{"formula": "TaBe₄C₃", "sg": "R-3m", "xc": "r2SCAN", "atomic volume [Å³/atom]": 8}
{"formula": "As₂O₃", "sg": "P1", "xc": "r2SCAN+D4", "atomic volume [Å³/atom]": 17, "measured": "As2O3 (P21/c): volume = 16.56 Å³/atom (diffraction)"}
{"formula": "TlSbTe₂", "sg": "P-1", "xc": "r2SCAN+rVV10", "atomic volume [Å³/atom]": 34, "measured": "TlSbTe2 (R-3m): volume = 32.93 Å³/atom (diffraction)"}
{"formula": "ZrCu", "sg": "Pm-3m", "case": "nonmagnetic calculation", "xc": "r2SCAN", "atomic volume [Å³/atom]": 17}
{"formula": "BaAg5", "sg": "P6/mmm", "xc": "r2SCAN+rVV10", "atomic volume [Å³/atom]": 22, "measured": "volume = 21.94 Å³/atom (diffraction)"}
{"formula": "Ta₄SiTe₄", "sg": "Ibam", "xc": "r2SCAN+rVV10", "atomic volume [Å³/atom]": 26, "measured": "Ta4SiTe4 (Pbam): volume = 25.67 Å³/atom (diffraction)"}
{"formula": "ZrMn", "sg": "Pm-3m", "case": "nonmagnetic calculation", "xc": "r2SCAN", "atomic volume [Å³/atom]": 16}
{"formula": "Fr₃CoO₃(O₂)", "sg": "Ima2", "xc": "r2SCAN+U", "atomic volume [Å³/atom]": 28}